Simulation summary

Compound & Symmetry & Case & Method & Result & experiment \\
\hline
delafossite CuInO2 & R-3m & - & HSE06 & calculated E$_g$^dir 2.65 eV & - \\
CaMgSi & Pnma & - & optB88-vdW & longitudinal elastic wave velocity 6.90 km/s; shear sound velocity 4.29 km/s; Debye temperature 497 K & - \\
Pt$_5$Se$_4$ & P2$_1$/c & - & OFR2 & atomic volume 18.5 A^3/atom & volume 18.35 Å³/atom (diffraction) \\
CsInCl$_3$ & I4/m & based on the r²SCAN-rVV10 crystal structure & B3LYP & calculated E$_g$^dir 3.09 eV & optical gap 2.9 eV (charge-ordered distorted double perovskite, 300 K, optical absorbance in diamond anvil cell) \\
olivine-type Mg$_2$GeSe$_4$ & - & - & SCAN & atomic volume 23.8 A^3/atom & - \\
KInSe$_2$ & C2/c & - & r2SCAN+D3 & atomic volume 31.3 A^3/atom & volume 31.17 Å³/atom (diffraction) \\
gallium trichloride & C2/m & - & r2SCANh & calculated electronic band gap 5.66 eV & - \\
europium oxysulfate & C2/c & - & r2SCAN0 & lattice parameter a 13.752 Å; cell length b 4.162 Å; unit-cell edge length c 8.066 Å; β 107.41 deg & - \\